First-principles data

- TiSiO4 in C2, +1.5% biaxial strain in the (001) plane, other dimensions held: rigid-ion Morse (force field) ΔE vs. the undeformed cell 6.872 meV atom⁻¹, mean in-plane stress σ_∥ (positive = tensile) 3.578 GPa
- Ba2SeS in P4/mmm, +1.2% biaxial strain in the (001) plane: MACE-MPA-0+D3(BJ) (machine-learned potential) V/N 35.1 Å^3/atom
- PtGeSi in #119: LDA density of electronic states g(E) within roughly 0.2 eV on either side of the Fermi level 0.458 states/eV per atom, mean carrier speed at the Fermi energy 7.253 10⁵ m/s
- ZrNBr, 2D sheet, +2% biaxial strain in its plane: optB88-vdW frequency of the lowest Γ-point optical mode (negative values denote imaginary frequencies) 43.81 cm⁻¹
- SbB5P6 in #38, on the lattice of AlB5P6: GGA-PBE density of electronic states g(E) within roughly 0.4 eV on either side of the Fermi level 0.276 states/eV per atom
- Hf3N2O3 in Cmcm, +2.25% uniaxial strain along [001], other dimensions held: r²SCAN electron effective mass 0.93 m0
- W2NbCrN4 in P3m1: PET-OMat-S (machine-learned potential) frequency of the lowest Γ-point optical mode (negative values denote imaginary frequencies) 43.14 cm⁻¹
- BN, 2D sheet, +0.8% biaxial strain in its plane: GGA-PBEsol ionization energy 5.93 eV
- NiCu2Se3 in #187, at 4.5 GPa: HSE06 (remark: doubtful: the run may have ended in a false, metastable or unconverged electronic or spin state) net magnetic moment μ 0.25 Bohr magnetons per atom
- PdCuAgCo in #156, +1.6% biaxial strain in the (0001) plane: GGA-PBE net magnetic moment μ 0.50 Bohr magnetons per atom
- VTiO4 in #30, -2.4% biaxial strain in the (100) plane: GGA-PBE net magnetic moment μ 0.17 Bohr magnetons per atom
- RbMnSbO4 in Pnma: PBE+U net magnetic moment μ 0.00 Bohr magnetons per atom
- ordered Si0.5Sn0.5 in #216: GGA-PBE Hill-averaged shear modulus G_H 37.41 GPa, Young's modulus (Voigt–Reuss–Hill average) 91.82 GPa, elastic constant C11 92.27 GPa, elastic constant C12 37.97 GPa, elastic constant C44 46.38 GPa
- Ag3Li2 in #139: GGA-PBE (remark: doubtful: the k-mesh, or the interpolation on it, may be too coarse) density of electronic states g(E) within roughly 0.2 eV on either side of the Fermi level 0.286 states/eV per atom
- PtK2F6 in #164: GGA-PBEsol calculated E_gap 2.51 eV
- In5Ga2PAs6 in R3m, -0.75% biaxial strain in the (0001) plane: SevenNet-0 (machine-learned potential) ΔE vs. the undeformed cell 0.893 meV atom⁻¹, mean in-plane stress σ_∥ (positive = tensile) -0.706 GPa
- SnLiCsN2 in #115, +1% biaxial strain in the (001) plane, other dimensions held: GW (G0W0 from PBE) calculated direct band gap 1.278 eV
- ordered Sn0.4Ge0.2Si0.4 in #44: r²SCAN a-axis lattice constant 4.152 Å, b-axis lattice constant 4.206 Å, lattice constant c 29.91 Å, ρ 4.657 g/cm3, mean NN distance 2.510 Å
- Hg2MgSe3 in #71: PET-OMAD-S (machine-learned potential) bulk modulus K 64 GPa
- Mo3WSeTe7 in #156: optB88-vdW calculated direct band gap 0.761 eV
- half-Heusler ScAuSn in F-43m: CHGNet 0.3.0 (machine-learned potential) V/N 23.1 Å^3/atom; vs measured: volume = 22.04 Å³/atom (diffraction)
- BaSrZr2O6 in P4/mmm: r²SCAN (remark: doubtful: it includes the strain energy of another functional's geometry) formation enthalpy -3.61 eV/atom
- WTiC in #156, at 10 GPa: r²SCAN density of electronic states g(E) within roughly 0.2 eV on either side of the Fermi level 0.234 states/eV per atom, mean carrier speed at the Fermi energy 2.421 10⁵ m/s
- SnSi3O8 in R3m: PBE+D3 (remark: doubtful: it includes the strain energy of another functional's geometry) formation enthalpy -2.23 eV/atom